Crystal & Symmetry & System & Theory & Remark & Result & observed \\
\hline
TiSn₃SSe₇ & P3m1, trigonal & +1.5% biaxial strain in the (0001) plane & rVV10 & - & atomic volume 26 Å³ per atom & - \\
NiB₂O₄ (nickel metaborate) & C2/c, monoclinic & spins up-down-up-down & PBE0-1/3 & - & calculated band gap 7.6 eV & - \\
ordered Hf₀.₂Ti₀.₈N & I4/mmm, tetragonal & - & DFT-HSE06 & - & D(E) averaged from about 0.2 eV below to about 0.2 eV above EF 0.327 states/eV per atom; G_VRH 192.8 GPa; VRH Young's modulus 475.1 GPa; second-order elastic constant C11 553.8 GPa; second-order elastic constant C12 215.0 GPa; second-order elastic constant C13 139.4 GPa & Hf0.2Ti0.8N (alloy, Fm-3m): Young's modulus = 447 GPa (film, Berkovich nanoindentation) \\
Cs2RbFeF6 & I4/m & spins alternating (110) planes & DFT-HSE06 & - & maximum local spin moment 4.346 Bohr magnetons & - \\
Ga₅Al₃Se₇S & P3m1, trigonal & - & N12 & - & hole effective mass (harmonic mean over directions) 0.503 m_e & - \\
GdNbO₄ (gadolinium niobate) & I4₁/a, tetragonal & -1.2% biaxial strain in the (001) plane & DFT-r2SCAN & - & net spin moment 1.2 Bohr magnetons per atom & - \\
CaSnS₃ & Cmcm, orthorhombic & on the lattice of SrSnS3 & DFT-PBEsol & - & θD from the mean sound velocity 307.9 K & - \\
GeS₂ (germanium disulfide) & Fd3̄m, cubic & - & DFT-r2SCAN & - & atomic volume 20 Å³ per atom & GeS2 (I-42d): volume = 22.88 Å³/atom (diffraction) \\
C₁₀H₂F₄O₂Se & P1̄, triclinic & - & r2SCAN+rVV10 & doubtful: it includes the strain energy of another functional's geometry & formation enthalpy -0.4 eV atom⁻¹ & - \\
MgTiBr₆ & R3̄, rhombohedral & - & DFT-PBEsol & - & atomic volume 26 Å³ per atom & - \\
ordered Sn₀.₅Si₄.₅C & P3m1, trigonal & - & rev-vdW-DF2 & - & D(E) averaged from about 0.4 eV below to about 0.4 eV above EF 0.152 states/eV per atom & - \\
Sr₂LuFeO₆ & Fm3̄m, cubic & +2% biaxial strain in the (001) plane, other dimensions held & DFT-r2SCAN & not the ground state & calculated band gap 0.7 eV & - \\
MgSnH₆ & R3̄, rhombohedral & - & DFT-r2SCAN & - & formation enthalpy 0.2 eV atom⁻¹ & - \\
Na₂Zn₂BiAs & P4̄m2, tetragonal & - & SevenNet-l3i5 (machine-learned potential) & - & lowest zone-center optical phonon frequency (negative if imaginary) 38.20 1/cm & - \\
Mo3NP & Cmcm & - & MACE-MPA-0 (machine-learned potential) & - & lowest zone-center optical phonon frequency (negative if imaginary) 49.05 1/cm & - \\
C₃H₁₂AlN & R3m, rhombohedral & +1.2% biaxial strain in the (11-20) plane & rVV10 & - & atomic volume 9 Å³ per atom & - \\
rhombohedral chromium(III) selenide & - & -1% biaxial strain in the (0001) plane & DFT-PBEsol & - & atomic volume 19 Å³ per atom & unstrained Cr2Se3 (R-3): volume = 19.49 Å³/atom (diffraction) \\
MnFe5Co2 & I4/mmm & - & DFT (LDA) & - & net spin moment 2.1 Bohr magnetons per atom & - \\
zircon-type ZrSiO₄ & - & - & DFT-r2SCAN & - & atomic volume 11 Å³ per atom & volume = 10.97 Å³/atom (diffraction) \\
TaWMo₄CuIr & Pmm2, orthorhombic & - & DFT-r2SCAN & - & atomic volume 15 Å³ per atom & - \\
SnO (tin monoxide) & Pmn2₁, orthorhombic & +3.6% shear strain between [001] and [010] & r2SCAN+D3(BJ) & - & hole effective mass (harmonic mean over directions) 0.720 m_e; strain energy Es 1.342 meV atom⁻¹; shearing stress (τ) 0.608 GPa & - \\
WGeSi₂O₈ & P3, trigonal & - & DFT-PBEsol & - & atomic volume 18 Å³ per atom & - \\
Mg₈SnSi₃O₁₆ & Pm, monoclinic & - & SevenNet-l3i5 (machine-learned potential) & - & atomic volume 11 Å³ per atom & - \\
CuCrO₄ (copper(II) chromate) & Cmcm, orthorhombic & -0.8% uniaxial strain along [100] & DFT-HSE06 & - & maximum local spin moment 0.781 Bohr magnetons & - \\